Computed values

## rhombohedral Ba₂LaTaO₆ (R3̄, #148), (101̄0) in-plane biaxial strain of -1.2%
r2SCAN meta-GGA results
V/N: 16.0 Å³/atom

## Ti2NbTe2 (I4/mmm)
HSE06+D3(BJ) results
remark: without LO-TO splitting
highest Γ-point phonon frequency: 281 cm⁻¹

## tetragonal PdNiGe (P4/nmm, #129), ε_[110] = +0.5%, uniaxial
DFT (PBEsol) results
lowest optical phonon frequency at Γ (imaginary shown as negative): 98.81 cm⁻¹

## trigonal TaSi₅C₆ (P3m1, #156)
HSE06 hybrid DFT results
remark: doubtful: it includes the strain energy of another functional's geometry
formation energy: -0.14 eV/atom

## monoclinic SrSn₂SbAs (C2/m, #12)
r2SCAN meta-GGA results
formation energy: -0.55 eV/atom

## cubic ordered LaSe₀.₇₅S₀.₂₅ (Pm3̄m, #221)
DFT (PBEsol) results
remark: doubtful: the k-mesh, or the interpolation on it, may be too coarse
electronic density of states near the Fermi level (within about 0.2 eV): 0.525 states/eV per atom

## monoclinic Mo₂WRu₃Ni₆ (C2/m, #12), (001) in-plane biaxial strain of -2.4%
vdW-DF2 results
V/N: 13.3 Å³/atom

## Sn4PN7 (R3)
DFT (PBEsol) results
formation energy: 0.34 eV/atom

## tetragonal CuRh₃ (I4/mmm, #139)
HSE06 hybrid DFT results
electronic density of states near the Fermi level (within about 0.2 eV): 0.683 states/eV per atom
avg. Fermi velocity vF: 5.156 10⁵ m/s
modulus of rigidity (Hill average): 116.7 GPa
Hill Young's modulus EH: 302.4 GPa
c11: 351.7 GPa
c12: 204.4 GPa

## triclinic NbSe₂IBr (P1̄, #2)
r2SCAN+SOC results
remark: doubtful: it includes the strain energy of another functional's geometry
formation energy: -0.87 eV/atom

## PbBrI (P21/m)
r2SCAN+rVV10 results
V/N: 39.5 Å³/atom

## rhombohedral PtCuAl₄ (R3̄m, #166)
DFT (PBEsol) results
V/N: 16.4 Å³/atom

## Hf2NbAlC4 (Pmmm)
DFT (PBEsol) results
lowest optical phonon frequency at Γ (imaginary shown as negative): 67.59 cm⁻¹
electron-phonon coupling constant λ: 0.334
300 K electron mean free path: 9.720 nm

## trigonal ordered Ga₀.₂₅Al₀.₇₅N (P3m1, #156), under 5 GPa pressure
HSEsol results
calculated Eg^dir: 4.862 eV
experiment: Ga0.25Al0.75N (alloy, wurtzite, P63mc): band gap = 5.25 eV (film, 300 K, deep-UV photoluminescence)

## SnPtS2Se2 (P-3m1)
rev-vdW-DF2 results
c33: 29.20 GPa
c44: 15.26 GPa
polycrystalline Poisson's ratio ν (Hill average): 0.272

## tetragonal chromium disilicide (CrSi₂) (P4/mmm, #123)
r2SCAN meta-GGA results
remark: not the ground state
electronic density of states near the Fermi level (within about 0.2 eV): 0.251 states/eV per atom
avg. Fermi velocity vF: 5.299 10⁵ m/s
near-EF spin polarization: -64.81 %
maximum local spin moment: 1.873 μ_B

## cubic Y₂PtCu (Fm3̄m, #225)
r2SCAN meta-GGA results
formation energy: -0.81 eV/atom

## trigonal SrYAu₂Zn₂ (P3̄m1, #164)
rSCAN results
electronic density of states near the Fermi level (within about 0.2 eV): 0.617 states/eV per atom

## ZrNbAs (P4/nmm)
DFT (PBEsol) results
lowest optical phonon frequency at Γ (imaginary shown as negative): 106.6 cm⁻¹

## CaSc2HfO6 (R-3)
HSE06 hybrid DFT results
V/N: 14.0 Å³/atom

## rhombohedral Cd₂Zn₃S₄Te (R3m, #160)
PET-OMAD-S (machine-learned potential) results
modulus of rigidity (Hill average): 20.16 GPa
Hill Young's modulus EH: 54.42 GPa
c11: 85.84 GPa
c12: 46.28 GPa
c13: 40.52 GPa
c33: 121.2 GPa

## CoB (Pnma), +0.8% biaxial strain in the (001) plane
DFT (PBEsol) results
calculated band gap Eg: 0.00 eV
experiment: unstrained CoB (Pnma): band gap = 0 eV (a metal, no gap)

## MgYAuGa (F-43m)
PET-OMat-S (machine-learned potential) results
remark: without LO-TO splitting
highest Γ-point phonon frequency: 197 cm⁻¹

## PtAlSi (F-43m)
r2SCAN meta-GGA results
remark: doubtful: two programs disagree under PBEsol
resistivity ρ at 300 K: 9.5 micro-ohm cm